AlBNP (P3m1), -1% uniaxial strain along [1-100] by PET-MAD-S 1.6+D3(BJ) (machine-learned potential) (remark: without LO-TO splitting) → highest zone-center phonon 812 cm-1
cubic BAs (F-43m), +3.6% uniaxial strain along [111], other dimensions held by GGA-PBEsol (remark: without LO-TO splitting) → highest zone-center phonon 679 cm-1 [expt.: unstrained BAs (zinc blende, F-43m): highest zone-centre phonon = 698 cm⁻¹ (single crystal, 294 K, Raman spectroscopy)]
CaF2-type CoSi2 by r2SCAN meta-GGA (remark: without LO-TO splitting) → highest zone-center phonon 348 cm-1
TlSe-type TlInSe2 by DFT-LDA (remark: without LO-TO splitting) → highest zone-center phonon 235 cm-1
TiTaW2 (#123) by EAM (force field) (remark: without LO-TO splitting) → highest zone-center phonon 273 cm-1
cuprite Cu2O, +1.5% [001] uniaxial strain by GGA-PBEsol (remark: without LO-TO splitting) → highest zone-center phonon 659 cm-1 [expt.: unstrained Cu2O (cuprite, Pn-3m): highest zone-centre phonon = 605 cm⁻¹ (single crystal, infrared reflectance with Kramers-Kronig transformation)]
hexagonal WC (P-6m2) by GGA-PBE (remark: without LO-TO splitting) → highest zone-center phonon 610 cm-1
AlB2-type NbB2 by r2SCAN meta-GGA (remark: without LO-TO splitting) → highest zone-center phonon 796 cm-1
KMgCl3 (Pm-3m) by GGA-PBEsol (remark: without LO-TO splitting) → highest zone-center phonon 292 cm-1
CaHgO2 (#166) by GGA-PBEsol (remark: without LO-TO splitting) → highest zone-center phonon 658 cm-1
AlB2-type MgB2 (#191), at p = 20 GPa by r2SCAN meta-GGA (remark: doubtful; without LO-TO splitting) → highest zone-center phonon 761 cm-1
LiZnP (#216) by GGA-PBEsol (remark: without LO-TO splitting) → highest zone-center phonon 379 cm-1 [expt.: highest zone-centre phonon = 363 cm⁻¹ (Raman scattering)]
HgCdS2 (R3m) by PET-OMAD-S (machine-learned potential) (remark: without LO-TO splitting) → highest zone-center phonon 290 cm-1
MoSb (P-6m2) by GGA-PBE (remark: without LO-TO splitting) → highest zone-center phonon 243 cm-1
Zr2TaC2N (P-3m1) by SevenNet-l3i5 (machine-learned potential) (remark: without LO-TO splitting) → highest zone-center phonon 581 cm-1
B2 IrAl (#221) by GGA-PBEsol (remark: without LO-TO splitting) → highest zone-center phonon 294 cm-1
LiTaO3 (#182) by GGA-PBEsol (remark: without LO-TO splitting) → highest zone-center phonon 860 cm-1
W2Ta (#164) by GGA-PBE (remark: without LO-TO splitting) → highest zone-center phonon 188 cm-1
alpha-Sn by GGA-PBEsol (remark: without LO-TO splitting) → highest zone-center phonon 183 cm-1 [expt.: Sn (alpha (diamond cubic), Fd-3m): highest zone-centre phonon = 196.7 cm⁻¹ (film, 300 K, Raman mapping)]
Pt2CuIn (#123) by r2SCAN meta-GGA (remark: without LO-TO splitting) → highest zone-center phonon 193 cm-1
AuAg2In (P-3m1) by GGA-PBEsol (remark: without LO-TO splitting) → highest zone-center phonon 169 cm-1
TiNbCN (#156) by PET-OMat-S (machine-learned potential) (remark: without LO-TO splitting) → highest zone-center phonon 660 cm-1
O3-NaCoO2 by PET-OMAD-S (machine-learned potential) (remark: without LO-TO splitting) → highest zone-center phonon 578 cm-1 [expt.: highest zone-centre phonon = 586 cm⁻¹ (powder, Raman scattering)]
AlB2-type TaB2 (P6/mmm), +5.4% shear strain between [1-100] and [0001] by MACE-MPA-0 (machine-learned potential) (remark: without LO-TO splitting) → highest zone-center phonon 751 cm-1
PtCu3 (Pm-3m) by GGA-PBEsol (remark: without LO-TO splitting) → highest zone-center phonon 242 cm-1
rock-salt ZrC (#225) by GGA-PBEsol (remark: without LO-TO splitting) → highest zone-center phonon 442 cm-1 [expt.: zone-centre TO phonon = 13 THz (zone-centre optical mode, TO and LO not distinguished)]
ceria (CeO2) (Fm-3m), +2% uniaxial strain along [111] by GGA-PBEsol (remark: without LO-TO splitting) → highest zone-center phonon 431 cm-1 [expt.: unstrained CeO2 (fluorite, Fm-3m): highest zone-centre phonon = 465 cm⁻¹]
SnSi7 (P-4m2) by PET-OMAD-S (machine-learned potential) (remark: without LO-TO splitting) → highest zone-center phonon 482 cm-1
ordered Zn0.5Hg0.5Se (#156) by PBE+D3(BJ) (remark: without LO-TO splitting) → highest zone-center phonon 209 cm-1
WZ AlAs by PET-OMAD-S (machine-learned potential) (remark: without LO-TO splitting) → highest zone-center phonon 355 cm-1 [expt.: AlAs (zinc blende, F-43m): highest zone-centre phonon = 363 cm⁻¹ (Raman)]
chalcopyrite LiGaTe2 (I-42d) by PET-OMAD-S (machine-learned potential) (remark: without LO-TO splitting) → highest zone-center phonon 325 cm-1 [expt.: highest zone-centre phonon = 340 cm⁻¹ (Raman and infrared spectra)]
NaCl-type KI, at p = 3 GPa by GGA-PBEsol (remark: without LO-TO splitting) → highest zone-center phonon 141 cm-1 [expt.: KI (Fm-3m): highest zone-centre phonon = 101 cm⁻¹ (film, far-infrared transmission)]